DFT results

Calculations on YGaN₂ (#115) with DFT-LDA yield a mean electron mass of 0.23 electron masses.
With r2SCAN+rVV10, we obtain for ordered In₀.₅Al₀.₅N (#160) (+3% biaxial strain in the (0001) plane) a mean electron mass of 0.14 electron masses.
With GGA-PBEsol, we obtain for hcp zirconium (+2.4% uniaxial strain along [11-20]) (remark: doubtful) an electron-phonon coupling constant λ of 1.148. Measurements on Zr (hcp, P63/mmc) find an electron–phonon coupling constant of 0.41 (by McMillan's formula, Coulomb pseudopotential taken as 0.13).
With HSE06 hybrid DFT, we obtain for ordered Cd₀.₅Hg₀.₅Te (#115) a computed smallest direct gap of 0.571 eV.
Calculations on NiAgRh₂ (#139) (on the lattice of NiAgCu2) with GGA-PBE yield a density of states within about 0.2 eV of the Fermi level of 1.481 states/eV per atom, a mean Fermi velocity of 2.926 10⁵ m/s, a spin polarisation near the Fermi level of 4.84 % and a largest spin moment on one atom of 0.118 μB.
Calculations on CuAu-ordered GaAlN2 (P-4m2) (+1% biaxial strain in the (001) plane, other dimensions held) with GGA-PBEsol yield an energy relative to the unstrained cell of 2.452 meV/atom.
With GGA-PBEsol, we obtain for TiWMoC₂ (#160) a resistivity times mean free path, ρλ (along c) of 8.274 10⁻¹⁶ Ω m².
With GGA-PBEsol, we obtain for GaBNP (#156) (+3% biaxial strain in the (0001) plane) a strain normal to the (0001) plane of -0.647 %.
With GGA-PBEsol, we obtain for calcium sulfide (#225) (on the lattice of SrS) a mean electron mass of 0.47 electron masses.
With LAK, we obtain for MoSb (#187) a volume of 20.4 Å³ per atom.
Calculations on w-boron nitride (at 10 GPa) with r2SCAN meta-GGA yield a hole mass (harmonic mean over directions) of 0.667 m_e.
With PET-OMAD-S+D3(BJ) (machine-learned potential), we obtain for GaAlSb2 (P-4m2) a lowest optical phonon at the zone centre (negative if imaginary) of 55.75 cm⁻¹, a mean lattice thermal conductivity at 300 K of 30.67 W/(m K), a lattice thermal conductivity across the c axis at 300 K of 31.08 W/(m K), a lattice thermal conductivity along the c axis at 300 K of 29.86 W/(m K) and a mean lattice thermal conductivity at 300 K with a single isotope of each element of 31.36 W/(m K).
With r2SCAN meta-GGA, we obtain for hcp Ag (P63/mmc) (at 3 GPa) a resistivity times mean free path, ρλ (in the basal plane) of 8.062 10⁻¹⁶ Ω m² and a resistivity times mean free path, ρλ (along c) of 8.748 10⁻¹⁶ Ω m².
With GGA-PBEsol, we obtain for A-type lanthana (at 2.5 GPa) a computed band gap of 3.78 eV. In experiments on La2O3 (P-3m1) at ambient pressure, the band gap is 5.4 eV (single crystal, optical absorption edge).
Calculations on B1 sodium fluoride (at 6 GPa) with DFT-LDA yield a volume of 10.7 Å³ per atom. When NaF (Fm-3m) at ambient pressure is measured, the volume is 12.49 Å³/atom (341 K, diffraction).
With GGA-PBE, we obtain for rock salt barium sulfide (+2% biaxial strain in the (001) plane, other dimensions held) a hole mass (harmonic mean over directions) of 0.598 m_e, an energy relative to the unstrained cell of 8.303 meV/atom and a mean in-plane stress, positive in tension of 1.838 GPa.